{"compound": "monoclinic TiPdSi₂", "space_group": "#11", "system": "6 GPa", "method": "PBE", "calculated band gap [eV]": 0.00}
{"compound": "trigonal LaLuSc₂O₆", "space_group": "#164", "system": "-0.5% isotropic strain within the (0001) plane", "method": "PBE", "calculated smallest direct gap [eV]": 3.115}
{"compound": "orthorhombic SiSn₂GeO₈", "space_group": "#35", "method": "LDA", "electron effective mass [m_e]": 0.26}
{"compound": "orthorhombic AlNbO₄", "space_group": "#44", "system": "+1% isotropic strain within the (001) plane", "method": "PBE", "volume [Å³/atom]": 17.1}
{"compound": "Re2PtGa", "space_group": "Pmmm", "method": "PBEsol", "density [g/cm³]": 18.11, "mean distance to the nearest neighbour [Å]": 2.507, "lattice constant a [Å]": 2.814, "lattice constant b [Å]": 4.043, "lattice constant c [Å]": 5.134, "mean distance from the Re site to its 12 nearest neighbours [Å]": 2.749}
{"compound": "rhombohedral ordered AlAs₀.₅P₀.₅", "space_group": "#166", "method": "PBE", "lowest optical phonon at the zone centre (negative if imaginary) [cm⁻¹]": 128.1}
{"compound": "monoclinic ordered TiSi₀.₅Ge₀.₅", "space_group": "#12", "system": "+1% isotropic strain within the (001) plane", "method": "PBEsol", "longest distance from Ge to its first shell of neighbours [Å]": 2.899, "strain normal to the (001) plane [%]": -0.806}
{"compound": "tetragonal rutile SnO₂", "system": "relaxed from Imma", "method": "PBEsol", "shear modulus (Hill average) [GPa]": 88.33, "Young's modulus (Hill average) [GPa]": 230.7, "elastic constant C11 [GPa]": 234.9, "elastic constant C12 [GPa]": 168.6, "elastic constant C13 [GPa]": 149.8, "elastic constant C33 [GPa]": 415.4, "expt.": "shear modulus 101.7 GPa, Young's modulus 262 GPa (single crystal, Voigt-Reuss-Hill average of ultrasonic elastic constants), C11 261.7 GPa (single crystal), C12 177 GPa (single crystal, ultrasonic pulse superposition), C13 156 GPa (single crystal, ultrasonic pulse superposition), C33 449.6 GPa (cassiterite (rutile structure), 298 K)"}
{"compound": "HfSn5N8", "space_group": "F-43m", "method": "HSE06@PBE", "calculated band gap [eV]": 1.88}
{"compound": "KCaCO3F", "space_group": "P-6m2", "system": "-1% biaxial strain in the (0001) plane", "method": "revTPSS", "remark": "doubtful", "hole mass (harmonic mean over directions) [m_e]": 1.410}
{"compound": "cubic MgPbAl₄O₈", "space_group": "#216", "method": "PBEsol", "static dielectric constant": 10.4}
{"compound": "monoclinic ZrVMo₂", "space_group": "#10", "method": "PBEsol", "density of states within about 0.2 eV of the Fermi level [states/eV per atom]": 1.125, "mean Fermi velocity [10⁵ m/s]": 3.926, "shear modulus (Hill average) [GPa]": 50.96, "Young's modulus (Hill average) [GPa]": 140.5, "Poisson's ratio (Hill average)": 0.378, "longitudinal speed of sound in a polycrystal [km/s]": 5.470}
{"compound": "cubic Ag₂O", "system": "-0.8% isotropic strain within the (110) plane", "method": "HSE06", "remark": "doubtful: the step to a band edge, which was taken from another method's bands, may not hold here", "calculated band gap [eV]": 1.21, "expt.": "unstrained Ag2O (Pn-3m): band gap 1.2 eV"}
{"compound": "orthorhombic MgCoO₂", "space_group": "#31", "method": "AM05", "magnetic moment [μB/atom]": 0.75}
{"compound": "GePbC", "space_group": "P3m1", "method": "PBEsol", "volume [Å³/atom]": 19.2}
{"compound": "monoclinic Ta₂MoGeSi₅", "space_group": "#8", "method": "PBEsol", "volume [Å³/atom]": 14.3}
{"compound": "colquiriite-type LiCaCrF₆", "method": "PBE+U", "formation energy [eV/atom]": -3.52}
{"compound": "orthorhombic Sr₂PdAu₃Ge₄", "space_group": "#24", "method": "PBEsol", "volume [Å³/atom]": 20.6}
{"compound": "monoclinic InGaAlP₃", "space_group": "#8", "system": "uniaxial [010] strain of +1%, laterally clamped", "method": "PET-MAD-S 1.6 (machine-learned potential)", "energy relative to the unstrained cell [meV/atom]": 0.900, "uniaxial stress, positive in tension [GPa]": 1.313}
{"compound": "SiGe", "space_group": "Pmma", "system": "-1% biaxial strain in the (100) plane", "method": "PBE", "energy relative to the unstrained cell [meV/atom]": 2.465, "mean in-plane stress, positive in tension [GPa]": -1.786}
{"compound": "orthorhombic AuCoSn₈", "space_group": "#21", "method": "optB88-vdW", "volume [Å³/atom]": 24.6}
{"compound": "MoWO4", "space_group": "Pc", "method": "PBE", "mean distance from the Mo site to its 7 nearest neighbours [Å]": 2.098}
{"compound": "monoclinic In₄AlPAs₄", "space_group": "#8", "system": "-2% isotropic strain within the (010) plane", "method": "HSE06@PBE", "calculated band gap [eV]": 0.91}
{"compound": "trigonal HfZr₂N₃", "space_group": "#164", "system": "[11-20] axis strained uniaxially by +2.4%", "method": "r²SCAN", "lattice constant a [Å]": 3.230, "lattice constant c [Å]": 15.73, "density [g/cm³]": 9.285, "mean distance to the nearest neighbour [Å]": 2.259, "shortest distance from Hf to its first shell of neighbours [Å]": 2.230, "longest distance from Hf to its first shell of neighbours [Å]": 2.265}
{"compound": "eta-Hf3N2", "space_group": "R-3m", "system": "+2% biaxial strain in the (0001) plane", "method": "PBEsol", "volume [Å³/atom]": 14.0}
{"compound": "InGaAl2N4", "space_group": "P3m1", "method": "LDA", "remark": "doubtful: it includes the strain energy of another functional's geometry", "formation energy [eV/atom]": -1.06}
{"compound": "LaInSc2O6", "space_group": "R3", "method": "HSE06", "calculated band gap [eV]": 4.80}
{"compound": "hexagonal YRu₃Si₂", "space_group": "#191", "system": "-2% isotropic strain within the (0001) plane", "method": "PBEsol", "volume [Å³/atom]": 15.4}
{"compound": "Cd2MgTe3", "space_group": "I-4m2", "method": "r²SCAN", "volume [Å³/atom]": 34.8}
{"compound": "trigonal Ti₂Pt₃Se₁₀", "space_group": "#164", "system": "-0.5% isotropic strain within the (11-20) plane", "method": "PBE+D3(BJ)", "calculated band gap [eV]": 0.00}
{"compound": "BAlAsSb", "space_group": "P3m1", "method": "LDA", "remark": "without LO-TO splitting", "highest zone-center phonon [cm-1]": 558}
{"compound": "W5Mo2N7", "space_group": "P-6m2", "system": "at 4 GPa", "method": "r²SCAN", "lattice constant a [Å]": 2.851, "lattice constant c [Å]": 20.16, "density [g/cm³]": 14.15, "mean distance to the nearest neighbour [Å]": 2.166, "shortest distance from Mo to its first shell of neighbours [Å]": 2.228, "longest distance from Mo to its first shell of neighbours [Å]": 2.238}